Compound, Symmetry, Case, Functional, Remark, Volume [Å³ per atom], observed
orthorhombic In₃Ga₃P₄As₂, "C222, No. 21", superlattice period 1 + 1, PBEsol, -, 23.5, -
D022 NbPd₃, "I4/mmm, No. 139", -, PBEsol, -, 15.0, volume 14.90 Å³/atom (diffraction)
tetragonal CsRbAg₂Cd₂Se₄, "P4̄m2, No. 115", superlattice period 2 + 2, PBEsol, -, 27.1, -
rhombohedral Ca₂SiGeO₆, "R3̄m, No. 166", superlattice period 2 + 2, rigid-ion Morse (force field), -, 10.1, -
Sc2AgMg, Cmcm, -, MACE-MPA-0 (machine-learned potential), -, 21.6, -
cubic AgAu, "Pm3̄m, No. 221", superlattice period 1 + 1, HSE06, -, 17.8, -
triclinic Ba₂La₂Cu₂Se₃S₃, "P1̄, No. 2", superlattice period 2 + 2, PBEsol, -, 26.7, -
monoclinic MgZnC₃, "P2/m, No. 10", superlattice period 1 + 1, PET-OMat-S (machine-learned potential), -, 12.5, -
rhombohedral Cs₂KCu₃AsP, "R3m, No. 160", -, MACE-MPA-0 (machine-learned potential), -, 30.6, -
orthorhombic ZrCr₂Se, "Cmcm, No. 63", -, PBEsol, not the ground state; doubtful, 14.9, -
NbGa, I41/amd, -, PBEsol, -, 16.2, -
tetragonal CeCoSiH, "P4/nmm, No. 129", -, MACE-MPA-0 (machine-learned potential), -, 14.2, -
tetragonal SrCaGe₂N₂, "P4mm, No. 99", superlattice period 1 + 1, LDA, -, 16.4, -
alpha′-Ag3In, Pm-3m, -, SG4, -, 17.7, volume 17.79 Å³/atom (diffraction)
trigonal AgAlS₂, "P3m1, No. 156", -, HSE06, -, 18.4, volume 18.14 Å³/atom (diffraction)
hexagonal WO₃, "P6₃, No. 173", -, HSE06, -, 12.1, WO3 (P21/c): volume 13.24 Å³/atom (diffraction)